With SevenNet-0 (machine-learned potential), we obtain for AlCo (Cm, no. 8) (+2% (010) biaxial strain) a volume of 12.4 Å3/atom.
Calculations on ordered In$_{0.5}$Ga$_{0.25}$Al$_{0.25}$N (Cm, no. 8) with GGA-PBE yield a volume of 13.5 Å3/atom.
With PET-OMat-S (machine-learned potential), we obtain for AgAl$_2$Ni (R3m, no. 160) a volume of 15.0 Å3/atom.
With PBE+D3(BJ), we obtain for Nb$_4$Se$_5$Te$_3$ (P3m1, no. 156) a volume of 22.7 Å3/atom.
Calculations on NiFe2 (Fm-3m) with LAK yield a volume of 14.5 Å3/atom.
Calculations on cubic Br$_3$CsPb (Pm$\bar{3}$m, no. 221) (uniaxial strain ε = -1% along [110]) with GGA-PBE yield a volume of 43.2 Å3/atom. When unstrained Br3CsPb (Pm-3m) is measured, the volume is 40.45 Å³/atom (diffraction).
Calculations on NiPt$_2$RuSi$_2$ (R$\bar{3}$m, no. 166) with PET-OMat-S (machine-learned potential) yield a volume of 15.3 Å3/atom.
Calculations on low quartz (O$_2$Si) (-0.75% (0001) biaxial strain) with PBE+D3(BJ) yield a volume of 12.0 Å3/atom. As measured, unstrained O2Si (P3221) has a volume of 13.03 Å³/atom (diffraction).
Calculations on C$_3$HfNTi$_3$ (R3m, no. 160) (-0.5% (0001) biaxial strain) with PET-OMat-S (machine-learned potential) yield a volume of 10.6 Å3/atom.
With PBE+D3(BJ), we obtain for MgS (P63mc) (+2% biaxial strain in the (0001) plane) a volume of 22.7 Å3/atom. Measurements on unstrained MgS (Fm-3m) find a volume of 17.61 Å³/atom (diffraction).
Calculations on GeN$_8$Si$_4$Zr (I$\bar{4}$, no. 82) (-0.8% (001) biaxial strain) with GGA-PBE yield a volume of 10.9 Å3/atom.
Calculations on GeSi$_3$ (P$\bar{4}$m2, no. 115) (+1.2% (100) biaxial strain) with GGA-PBE yield a volume of 21.7 Å3/atom.
With GGA-PBE, we obtain for Ti2CdP2 (P4mm) (at 10 GPa) a volume of 19.1 Å3/atom.
Calculations on Fe$_3$Ni$_5$ (Pmm2, no. 25) (+1% (001) biaxial strain) with MEAM (force field) yield a volume of 11.5 Å3/atom.
With GGA-PBEsol, we obtain for Se$_2$TeZn$_3$ (P6$_3$mc, no. 186) a volume of 24.1 Å3/atom.
With DFT-LDA, we obtain for 3C-CSi (+0.5% (111) biaxial strain) a volume of 10.2 Å3/atom. In experiments on unstrained CSi (F-43m), the volume is 10.35 Å³/atom (diffraction).
With PET-OMat-S (machine-learned potential), we obtain for Fe4CoPt5 (P4/mmm) (-0.75% uniaxial strain along [100]) a volume of 13.0 Å3/atom.
Calculations on PbTiS3 (Pm-3m) (at 1.5 GPa) with PET-OMat-S (machine-learned potential) yield a volume of 21.4 Å3/atom.
With PET-OMAD-S (machine-learned potential), we obtain for PdCuNiSn (F-43m) (at 5 GPa) a volume of 13.7 Å3/atom.
Calculations on Pb3SeTe2 (C2/m) with r2SCAN meta-GGA yield a volume of 33.0 Å3/atom.
With PET-OMAD-S+D3(BJ) (machine-learned potential), we obtain for AlSe$_4$V (I$\bar{4}$, no. 82) (-2.4% (001) biaxial strain) a volume of 22.7 Å3/atom.
With GGA-PBEsol, we obtain for chalcopyrite CdGeP$_2$ (I$\bar{4}$2d, no. 122) (uniaxial strain ε = -1.5% along [100]) a volume of 22.1 Å3/atom. Experimentally, unstrained CdGeP2 (I-42d) has a volume of 22.15 Å³/atom (diffraction).
Calculations on Hg-1223 (Ba$_2$Ca$_2$Cu$_3$HgO$_8$) with PET-OMat-S (machine-learned potential) yield a volume of 15.4 Å3/atom.
Calculations on AlSbP2Br2 (P2/m) (at 1 GPa) with GGA-PBEsol yield a volume of 22.8 Å3/atom.